First-principles data

compound, symmetry, system, theory, remark, result, expt.
zinc-blende indium(III) phosphide, F-43m, +1% biaxial strain parallel to (110), GFN1-xTB (tight binding), without LO-TO splitting, highest-frequency Γ mode without LO–TO splitting 328 cm⁻¹, "unstrained InP (zinc blende, F-43m): highest zone-centre phonon = 305 cm⁻¹ (single crystal, 300 K, Raman scattering)"
TlPbRbBr6, P312, -, PET-OMAD-S (machine-learned potential), -, G_Hill 3.86 GPa; isotropic Young's modulus in the Voigt–Reuss–Hill (VRH) scheme 10.42 GPa; c11 20.49 GPa; c12 14.95 GPa; c13 7.68 GPa; c33 11.87 GPa, -
B19 TiPt, Pmma, +3% uniaxial strain along [001], r²SCAN, -, average DOS within approximately ±0.2 eV of the Fermi level 0.866 states/eV per atom; mean Fermi velocity ⟨v_F⟩ 3.664 10⁵ m/s; strain energy per atom 10.71 meV atom⁻¹; uniaxial stress σ (positive in tension) 7.038 GPa, -
LiNaKAs, R3m, -, r²SCAN, -, computed energy gap 0.38 eV, -
LiNaK2TeSe, I212121, -, r2SCAN+D4, doubtful: it includes the strain energy of another functional's geometry, ΔE_mix vs. P-4m2 K2NaLiTe2 and P-4m2 K2NaLiSe2 11.96 meV atom⁻¹, -
MnGe4, Im-3m, -, LDA, -, net magnetic moment μ 0.52 μB per atom, -
tetragonal silicon disulfide, -, -1.6% biaxial strain parallel to (110), LDA, -, mean atomic volume 20.1 Å³ per atom, unstrained SiS2 (I-42d): volume = 21.34 Å³/atom (diffraction)
SnCdS2, C2/m, -, r2SCAN+SOC, doubtful: it includes the strain energy of another functional's geometry, ΔE_f -0.56 eV per atom, -
Li2RbCsI4, Imm2, "+2% biaxial strain in (100), no Poisson relaxation", PBEsol, without LO-TO splitting, highest-frequency Γ mode without LO–TO splitting 316 cm⁻¹, -
Ga2SeTe2, Imm2, at 4 GPa, LDA, -, computed energy gap 0.39 eV, "Ga2SeTe2 (defect zincblende, vacancies without long-range order, F-43m) at ambient pressure: band gap = 1.27 eV (optical transmission and reflectance)"
RhMnTiGe, F-43m, -, PBEsol, -, bulk modulus B 228 GPa, -
Ca2SeH2, I4/mmm, -, LDA, -, direction-averaged hole mass m_h (harmonic mean) 0.680 m_0; G_Hill 34.67 GPa; isotropic Young's modulus in the Voigt–Reuss–Hill (VRH) scheme 86.45 GPa; c11 141.4 GPa; c12 14.11 GPa, -